{"compound": "Fe1 Sn1", "space_group": "Pmma, no. 51", "method": "r2SCAN", "mean atomic volume [Å3/atom]": 18.5, "expt.": "Fe1 Sn1 (P6/mmm): volume 18.15 Å³/atom (diffraction)"}
{"compound": "CaFe2(SeO3)4", "space_group": "P1", "method": "r2SCAN+U", "mean atomic volume [Å3/atom]": 13.7}
{"compound": "Al8 Li2 Ni1", "space_group": "P4/mmm, no. 123", "method": "r2SCAN", "mean atomic volume [Å3/atom]": 15.6}
{"compound": "Ag5 Bi1 S4", "space_group": "Immm, no. 71", "method": "r2SCAN", "mean atomic volume [Å3/atom]": 21.6}
{"compound": "Ba4Sr4Cu5Co3O24", "space_group": "P1", "method": "r2SCAN+U", "mean atomic volume [Å3/atom]": 11.8}
{"compound": "Au2 K1 O4", "space_group": "I4_1/a, no. 88", "method": "r2SCAN", "mean atomic volume [Å3/atom]": 15.4}
{"compound": "Cu1 Ga5 Se8", "space_group": "P-42m, no. 111", "method": "r2SCAN", "mean atomic volume [Å3/atom]": 23.9}
{"compound": "B4 Ni4 Sr1", "space_group": "P4_2/n, no. 86", "method": "r2SCAN", "mean atomic volume [Å3/atom]": 10.8}